Within GGA-PBEsol, ordered InGa0.5Al0.5O3 (#187) (-1% biaxial strain in the (11-20) plane) is found to have a unit-cell edge length a of 3.277 Å, a c-axis length of 11.87 Å, a volumetric mass density of 6.291 g/cc, an avg. NN distance rNN of 1.951 Å, a shortest In–neighbor distance in the first coordination shell of 2.166 Å and a distance from In to its farthest first-shell neighbor of 2.182 Å.

AlGaScN3 (#44) was studied in GGA-PBE, where its unit-cell edge length a equals 3.027 Å, its unit cell dimension b equals 4.387 Å, its c-axis length equals 9.039 Å, its volumetric mass density equals 5.082 g/cc and its avg. NN distance rNN equals 2.085 Å.

Within GGA-PBE, LaNi2B2C (lanthanum nickel borocarbide) (#139) is found to have a unit-cell edge length a of 3.789 Å, a c-axis length of 9.837 Å, a volumetric mass density of 6.817 g/cc and an avg. NN distance rNN of 1.902 Å. When it is measured, a = 3.801 Å (298 K).

Al2YLaO6 (#155) (at 8 GPa) was studied in GGA-PBE, where its unit-cell edge length a equals 5.295 Å, its c-axis length equals 12.82 Å, its volumetric mass density equals 6.048 g/cc and its avg. NN distance rNN equals 1.978 Å.

Within GGA-PBEsol, NiPtFe (#156) is found to have a unit-cell edge length a of 2.640 Å, a c-axis length of 6.247 Å, a volumetric mass density of 13.63 g/cc, an avg. NN distance rNN of 2.510 Å, a shortest Ni–neighbor distance in the first coordination shell of 2.446 Å and a distance from Ni to its farthest first-shell neighbor of 2.660 Å.

Within LDA, ordered Hf0.5Zr0.5O2 (#115) (+0.8% biaxial strain in the (001) plane) is found to have a unit-cell edge length a of 3.576 Å, a c-axis length of 5.090 Å, a volumetric mass density of 8.516 g/cc, an avg. NN distance rNN of 2.068 Å, a shortest Hf–neighbor distance in the first coordination shell of 2.064 Å and a distance from Hf to its farthest first-shell neighbor of 2.333 Å.

Within GGA-PBE, Ni2PCl (#115) is found to have a unit-cell edge length a of 3.109 Å, a c-axis length of 6.589 Å, a volumetric mass density of 4.793 g/cc, an avg. NN distance rNN of 2.215 Å, a shortest Cl–neighbor distance in the first coordination shell of 2.371 Å and a distance from Cl to its farthest first-shell neighbor of 2.371 Å.

Within LDA, Ce2SnS5 (Pbam) (+0.5% biaxial strain in the (100) plane) is found to have a unit-cell edge length a of 7.431 Å, a unit cell dimension b of 11.02 Å, a c-axis length of 3.982 Å, a volumetric mass density of 5.695 g/cc, an avg. NN distance rNN of 2.653 Å and a shortest S–neighbor distance in the first coordination shell of 2.573 Å.

Within GGA-PBEsol, ordered CuGa0.5Al0.5O2 (#164) is found to have a unit-cell edge length a of 2.909 Å, a c-axis length of 11.35 Å, a volumetric mass density of 5.745 g/cc, an avg. NN distance rNN of 1.871 Å, a shortest Ga–neighbor distance in the first coordination shell of 1.972 Å and a distance from Ga to its farthest first-shell neighbor of 1.972 Å.

Ge3Si (P3m1) (+2.4% biaxial strain in the (0001) plane) was studied in GGA-PBEsol, where its unit-cell edge length a equals 4.056 Å, its c-axis length equals 12.94 Å, its volumetric mass density equals 4.433 g/cc, its avg. NN distance rNN equals 2.449 Å, its shortest Si–neighbor distance in the first coordination shell equals 2.424 Å and its distance from Si to its farthest first-shell neighbor equals 2.461 Å.

Au2CuSn3 (C2/m) was studied in r²SCAN, where its unit-cell edge length a equals 13.07 Å, its unit cell dimension b equals 4.308 Å, its c-axis length equals 9.162 Å, its volumetric mass density equals 10.47 g/cc, its avg. NN distance rNN equals 2.703 Å and its lattice parameter β (conventional cell) equals 91.29 °.

Within GGA-PBE, 4H-germanium (started as P63/mmc) is found to have a unit-cell edge length a of 4.075 Å, a c-axis length of 13.34 Å, a volumetric mass density of 5.031 g/cc, an avg. NN distance rNN of 2.493 Å and a minimum Ge–neighbor distance d_min of 2.490 Å. Experimentally, it has a = 3.99, c = 13.107 Å (4-layer polytype, powder X-ray diffraction refinement). Experimentally, Ge (diamond, Fd-3m) has a density of 5.32 g/cm³ (298 K).

BiPd2Sb (#187) was studied in GGA-PBE, where its unit-cell edge length a equals 4.220 Å, its c-axis length equals 5.784 Å, its volumetric mass density equals 10.12 g/cc and its avg. NN distance rNN equals 2.817 Å.

Within r²SCAN, ordered TiTa0.5Nb0.5Ru2 (#123) (-2% uniaxial strain along [110]) is found to have a unit-cell edge length a of 4.371 Å, a c-axis length of 6.297 Å, a volumetric mass density of 10.68 g/cc, an avg. NN distance rNN of 2.689 Å, a shortest Ti–neighbor distance in the first coordination shell of 2.685 Å and a distance from Ti to its farthest first-shell neighbor of 2.702 Å.

Within rev-vdW-DF2, hexagonal Ge2Sb2Te5 (P-3m1) is found to have a unit-cell edge length a of 4.276 Å, a c-axis length of 17.14 Å, a volumetric mass density of 6.284 g/cc, an avg. NN distance rNN of 3.002 Å, a shortest Ge–neighbor distance in the first coordination shell of 2.987 Å and a distance from Ge to its farthest first-shell neighbor of 3.010 Å. In the lab, Ge2Sb2Te5 (P-3m1) shows a = 4.22, c = 17.17 Å (HCP) and a density of 6.441 g/cm³ (trigonal, X-ray density).

Within GGA-PBEsol, NaCl-type yttrium monosulfide is found to have a unit-cell edge length a of 5.458 Å, a volumetric mass density of 4.942 g/cc, an avg. NN distance rNN of 2.729 Å, a shortest S–neighbor distance in the first coordination shell of 2.729 Å and a distance from S to its farthest first-shell neighbor of 2.729 Å. Measurements on it find a = 5.466 Å (NaCl type) and a density of 4.92 g/cm³ (cubic).

ordered Sb2S1.5Te1.5 (#12) was studied in PBE+D3(BJ), where its unit-cell edge length a equals 19.29 Å, its unit cell dimension b equals 4.081 Å, its c-axis length equals 7.055 Å, its volumetric mass density equals 5.811 g/cc, its avg. NN distance rNN equals 2.797 Å and its lattice parameter β (conventional cell) equals 96.18 °.

Within r²SCAN, In2ScYN4 (#6) (+1.5% biaxial strain in the (001) plane) is found to have a unit-cell edge length a of 5.817 Å, a unit cell dimension b of 3.389 Å, a c-axis length of 10.84 Å, a volumetric mass density of 6.616 g/cc, an avg. NN distance rNN of 2.331 Å and a shortest In–neighbor distance in the first coordination shell of 2.310 Å.

Within GGA-PBE, ErFe4Sb12 (Im-3) is found to have a unit-cell edge length a of 9.164 Å.

In3CrMn2O9 (Cmcm) was studied in PBE+U, where its unit-cell edge length a equals 10.29 Å, its unit cell dimension b equals 5.935 Å and its c-axis length equals 12.11 Å.

Li2ZrN2 (P-3m1) was studied in GGA-PBE, where its unit-cell edge length a equals 3.286 Å, its c-axis length equals 5.467 Å, its volumetric mass density equals 4.324 g/cc and its avg. NN distance rNN equals 2.121 Å. Measurements on it find a = 3.282, c = 5.46 Å.

Within GGA-PBEsol, ordered TiSi0.5Ge0.5 (#47) (-0.75% biaxial strain in the (001) plane) is found to have a unit-cell edge length a of 3.604 Å, a unit cell dimension b of 3.743 Å, a c-axis length of 4.385 Å, a volumetric mass density of 5.516 g/cc, an avg. NN distance rNN of 2.598 Å and a shortest Si–neighbor distance in the first coordination shell of 2.598 Å.

Within GGA-PBEsol, TiHf2C3 (#10) (-2.4% biaxial strain in the (001) plane) is found to have a unit-cell edge length a of 5.395 Å, a unit cell dimension b of 3.119 Å, a c-axis length of 7.925 Å, a volumetric mass density of 10.98 g/cc, an avg. NN distance rNN of 2.212 Å and a shortest C–neighbor distance in the first coordination shell of 2.193 Å.

Within GGA-PBE, InTe2 (#164) (-2% biaxial strain in the (001) plane) is found to have a unit-cell edge length a of 4.295 Å, a c-axis length of 5.685 Å, a volumetric mass density of 6.765 g/cc, an avg. NN distance rNN of 3.002 Å, a shortest In–neighbor distance in the first coordination shell of 3.002 Å and a distance from In to its farthest first-shell neighbor of 3.003 Å.